Computed values

CaOF [C2/m], +1.2% isotropic strain within the (001) plane
functional: GGA-PBEsol
cell volume per atom: 13.0 A^3/atom

Zr3PO [R3], R3-ordered, unlike-pair fraction 62%
functional: optPBE-vdW
remark: doubtful: it includes the strain energy of another functional's geometry
total energy with respect to the R-3 configuration with 25% unlike-atom pairs: 34.10 meV atom⁻¹

Na6HgSn2 [C2/m]
functional: r²SCAN
density of states N(E) averaged over approximately E_F ± 0.2 eV: 0.096 states/eV per atom

Pd8TeSe [C2]
functional: r²SCAN
cell volume per atom: 16.1 A^3/atom

Cs2NaCrF6 [Fm-3m]
functional: DFT-LDA
cell volume per atom: 14.9 A^3/atom
experimental value: Cs2NaCrF6 (R-3m): volume 17.06 Å³/atom (diffraction)

SrCaAg4Ge2S8 [P222]
functional: vdW-DF2
remark: doubtful: it relaxed to a cell whose proportions differ from the given one's by over 8%
computed E_g^dir: 0.301 eV

C2Cl4N3P [Cmcm], 8 GPa
functional: DFT-LDA
lowest ω_opt(Γ) (< 0 if imaginary): 18.57 cm⁻¹

ZrMnO4 [P21/c], 3 GPa
functional: GGA-PBEsol
harmonic average of the effective mass of holes over crystal directions: 2.345 mₑ
highest spin moment of any atom: 2.602 Bohr magnetons

Ba2Lu2S5 [Ima2]
functional: GGA-PBEsol
formation energy from the elements: -2.06 eV/atom

PdCo2PtGe2 [Amm2], 1.5 GPa
functional: HSE12s
net spin moment: 0.00 μ_B/atom

Pd7Pb [Fm-3m]
functional: DFT-LDA
bulk modulus: 201 GPa

MoNi3Si5 [P3m1]
functional: r²SCAN
formation energy from the elements: -0.28 eV/atom

CrAl [Pm-3m]
functional: HSE
highest spin moment of any atom: 3.616 Bohr magnetons

Sr2Zn3Al [P-6m2]
functional: PET-OMAD-S (machine-learned potential)
cell volume per atom: 24.6 A^3/atom

Ga2Se3 [P61], +0.5% isotropic strain within the (10-10) plane
functional: PET-OMat-S (machine-learned potential)
E_strained − E_unstrained: 0.272 meV atom⁻¹
⟨σ_∥⟩ (tension positive): 0.325 GPa

Ca2ZrO4 [I4/mmm]
functional: r²SCAN
mass per unit volume: 3.870 g/cm3
average nearest-neighbor distance: 2.095 Å
lattice parameter a: 4.086 Å
c: 12.10 Å
average of the 6 shortest interatomic distances from the Zr site: 2.058 Å

ordered Ga0.5Al0.5Te [P-6m2]
functional: r2SCAN+rVV10
computed E_g^dir: 1.425 eV

TiNbMn4 [P-3m1]
functional: HSE03
density of states N(E) averaged over approximately E_F ± 0.4 eV: 0.942 states/eV per atom

ZrTiCrC [P-6m2]
functional: MS0
remark: doubtful: it includes the strain energy of another functional's geometry
formation energy from the elements: 0.00 eV/atom

NaYO2 [R-3m]
functional: evGW@r2SCAN
computed bandgap: 7.26 eV

ordered SnSe0.75Te0.25, nanosheet, in-plane strain: +1.5%, biaxial
functional: HSE12s
computed E_g^dir: 1.542 eV
harmonic average of the effective mass of holes over crystal directions: 0.234 mₑ

VMnFeGa [F-43m], +1.2% [111] uniaxial strain
functional: GGA-PBEsol
lattice parameter a: 5.698 Å
mass per unit volume: 8.313 g/cm3
average nearest-neighbor distance: 2.458 Å
d_min(Mn–first shell): 2.457 Å
first-shell Mn bond distance (max.): 2.497 Å
average transverse strain: -0.294 %

SrPbF6 [R-3]
functional: GGA-PBEsol
bulk modulus: 45 GPa

ZrCd2 [I41/amd], under biaxial strain of -2.25% in the (001) plane, other dimensions fixed
functional: PET-OMAD-S (machine-learned potential)
E_strained − E_unstrained: 13.41 meV atom⁻¹
⟨σ_∥⟩ (tension positive): -4.819 GPa